tetragonal AlN (space group P4₂/mnm) | PBEsol+D3 | calculated band gap: 3.9 eV [observed: AlN (phase not stated): band gap = 6.2 eV (extrapolated to 0 K, Varshni fit)]
triclinic Hg₂SiSe₃S (space group P1) | WC | calculated band gap: 0.8 eV
CaLaRu4P4 (space group Cmmm) | HSE06 | calculated band gap: 0.0 eV
rhombohedral GaS (space group R3m), under biaxial strain of +3% in the (0001) plane | LDA | calculated band gap: 0.8 eV [observed: GaS (3-layer polytype, R3m): band gap = 2.53 eV (nanostructure, optical)]
orthorhombic Gd₃C (space group Immm) | PBEsol | calculated band gap: 0.0 eV
Sc4PdAg3 (space group P4/mmm) | HSE06 | calculated band gap: 0.0 eV
tetragonal Sc₂ZnAl (space group P4/mmm), under biaxial strain of +1% in the (110) plane | HSEsol | calculated band gap: 0.0 eV
monoclinic ordered TiS₀.₅Se₁.₅ (space group Pm) | PBEsol | calculated band gap: 0.0 eV
monoclinic Ba₆Se₃TeS₂ (space group C2/m) | r²SCAN | calculated band gap: 2.2 eV
rhombohedral Sn₃TeSe₅ (space group R3), under biaxial strain of +0.75% in the (0001) plane | LDA | calculated band gap: 0.0 eV
tetragonal FePt (space group P4/nmm) | PBEsol+SOC | calculated band gap: 0.0 eV [observed: FePt (P4/mmm): band gap = 0 eV (metallic, no gap)]
tetragonal MgSe (space group P4₂/mnm), shear strain of +2.25% between the [001] and [110] directions | DD-r2SCANH | calculated band gap: 4.5 eV [observed: unstrained MgSe (zinc blende, F-43m): band gap = 4.05 eV (300 K)]